Simulation summary

| Crystal | Symmetry | Case | experimental value | Method | Remark | Result |
|---|---|---|---|---|---|---|
| Zn2In2S5 | R3m | - | band gap 2.7 eV (IIIa, 300 K, direct, E perpendicular to c, absorption) | vdW-DF-cx | - | calculated E_g^dir 0.233 eV |
| RuCo8S8 | I4/mmm | Se at the S position (4-fold site), site fraction 1/16 | - | DFT (PBEsol) | - | D(E) averaged from about 0.4 eV below to about 0.4 eV above E_F 0.567 states/eV per atom |
| NbRuGe | P-6m2 | (11-20)-oriented surface, film 4.2 angstroms in thickness | - | PET-MAD-S 1.6 (machine-learned potential) | - | surface formation energy 2.18 J/m^2 |
| Cu7In6 | R-3m | Hg substituting for In (16-fold site), 1 in 24 | - | r²SCAN+SOC | doubtful: it includes the strain energy of another functional's geometry | energy of substitution 0.10 eV |
| Mg2Cd3STe4 | R3m | (11-20)-oriented surface, film 8.9 angstroms in thickness | - | TM | - | EA 3.55 eV |
| La3SbO3 | P-1 | Si at the Sb position, site fraction 1/4 | - | DFT-LDA | - | calculated HOMO-LUMO gap 0.000 eV |
| Sn2Si5C6Ge | Cm | Ga at the Si position (site 2 of 5), 20% Ga substitution | - | r2SCAN meta-GGA | - | lattice constant a 11.19 Å; length of lattice vector b 3.232 Å; length of lattice vector c 10.18 Å; average bond length at the dopant site (3 nearest neighbors) 2.006 Å; relative change in volume per atom 2.143 % |
| InAl4AsSb2P2 | Imm2 | - | - | r²SCAN+D3(BJ) | doubtful: it includes the strain energy of another functional's geometry | E_mix (ref. InAl4AsSb4 and InAl4AsP4, both Imm2) 42.65 meV/atom |
| Ga4Al2N3P3 | P2 | neutral vacant N site (next to 2 Al and 2 Ga), 24-site supercell, all Δμ = 0 relative to the elemental phases | - | HSE06 hybrid DFT | doubtful: it includes the strain energy of another functional's geometry | formation enthalpy 2.62 eV |
| Ba2Pt3PdZn4 | P-4m2 | neutral vacant Zn site (site 3 of 3), 30-atom supercell | - | r2SCAN meta-GGA | - | mean outward relaxation of the nearest neighbours around the defect -0.060 Å; largest displacement of a host atom 0.484 Å |
| BaIrPtGa2 | P4/nmm | neutral Pt-on-Ir antisite, 30-atom cell, from the pure elements | - | MACE-MPA-0 (machine-learned potential) | - | formation enthalpy -0.81 eV |
| BaSrIrGa | Cm | - | - | optB86b-vdW | - | D(E) averaged from about 0.4 eV below to about 0.4 eV above E_F 0.839 states/eV per atom |
| HfRh2Al5 | I4/mmm | - | - | DFT (PBEsol) | - | elastic stiffness c33 210.8 GPa; elastic stiffness c44 94.99 GPa; VRH Poisson's ratio 0.239; longitudinal wave velocity of the polycrystalline aggregate 5.932 km/s; polycrystalline transverse sound velocity 3.474 km/s; elastic Debye temperature θ_D 463.1 K |
| Sc5GaN6 | C2/m | (010)-oriented surface, film 4.7 angstroms in thickness | - | HSE06 hybrid DFT | - | calculated E_g^dir 0.479 eV |
| CaPdIn | P31m | neutral Pd vacancy (next to 3 Ca and 6 In), 27-atom cell | - | r²SCAN+SOC | - | D(E) averaged from about 0.4 eV below to about 0.4 eV above E_F 0.465 states/eV per atom |
| La2RuRh3Si2P2 | C2 | - | - | r2SCAN meta-GGA | - | D(E) averaged from about 0.4 eV below to about 0.4 eV above E_F 0.508 states/eV per atom; E_mix (ref. LaRu2SiP and LaRh2SiP, both I4mm) 2.132 meV/atom |
| RhIn4 | P2/m | neutral In self-interstitial, 30-atom supercell | - | DFT (PBEsol) | - | D(E) averaged from about 0.4 eV below to about 0.4 eV above E_F 0.492 states/eV per atom |
| MgPbSe2 | R3m | (11-20)-oriented surface, film 12.0 angstroms in thickness | - | HSE06 hybrid DFT | - | IP 5.11 eV |
| MnSe | P63mc | (10-10) surface, 7.2 Å film | - | r2SCAN meta-GGA | not the ground state | magnetic moment per atom 2.50 μ_B/atom |
| CaYS2 | P4/mmm | (110)-oriented surface, film 5.5 angstroms in thickness | - | DFT (PBEsol) | - | D(E) averaged from about 0.2 eV below to about 0.2 eV above E_F 0.339 states/eV per atom |
| In4AlN2As3 | P1 | neutral O interstitial, 30-atom cell | - | DFT (PBEsol) | - | D(E) averaged from about 0.4 eV below to about 0.4 eV above E_F 0.108 states/eV per atom |
| K2RuCl4Br2 | I4/mmm | (100) surface, 10.4 Å film | - | r2SCAN meta-GGA | - | magnetic moment per atom 0.22 μ_B/atom |
| orthorhombic inverse perovskite Sr3SiO | - | (001)-oriented surface, film 7.0 angstroms in thickness | Sr3SiO (Pnma): optical gap 0.84 eV (from a Tauc plot for a direct gap, at room temperature, by diffuse reflectance, on a pressed powder) | HSE06 hybrid DFT | - | calculated bandgap 0.50 eV |
| Fe3Co2Ni7 | Pm | Ag substituting for Ni (site 3 of 4), 1 in 14 | - | PET-OMat-S (machine-learned potential) | - | energy of substitution 1.32 eV |